r²SCAN predicts that ScTa2Ga4 (I4/mmm, tetragonal) (cell parameters taken from ScV2Ga4) has an electronic density of states near the Fermi level (within about 0.2 eV) of 0.367 states/eV per atom, a polycrystalline shear modulus in the Voigt-Reuss-Hill approximation of 113.0 GPa, a VRH-averaged elastic modulus E of 288.2 GPa, a second-order elastic constant C11 of 315.8 GPa, a second-order elastic constant C12 of 179.8 GPa and a second-order elastic constant C13 of 136.8 GPa. r2SCAN+D3(BJ) gives CClN (Pmmn, orthorhombic) (under 1.5 GPa pressure) a calculated bandgap of 5.78 eV. r²SCAN gives Pb3SnSe3Te (Amm2, orthorhombic) (ε_biax = -2% in the (001) plane) a unit-cell edge length a of 4.316 Å, a lattice parameter b of 12.22 Å, a cell length c of 8.938 Å, a density of 7.785 g/cm^3, an average distance from each atom to its closest neighbor of 3.026 Å and a shortest Sn–neighbor distance in the first coordination shell of 2.999 Å. GGA-PBEsol gives Pd2Ni2In2BiSb (Pm, monoclinic) an electronic density of states near the Fermi level (within about 0.2 eV) of 0.501 states/eV per atom. r²SCAN gives Y2ZnIn (P4/mmm, tetragonal) a heat of formation of -0.53 eV per atom. r²SCAN predicts that Ru2CuAl3 (P4/mmm, tetragonal) has a K_0 of 185 GPa. CAM-B3LYP gives sulfur(IV) oxide (P21, monoclinic) (under 0.5 GPa pressure) a calculated direct band gap of 8.182 eV. PET-OMAD-S (machine-learned potential) predicts that PdCd (Pm-3m) has a V/N of 16.6 Å³/atom. In experiments on PdCd (P4/mmm), the volume is 16.64 Å³/atom (diffraction).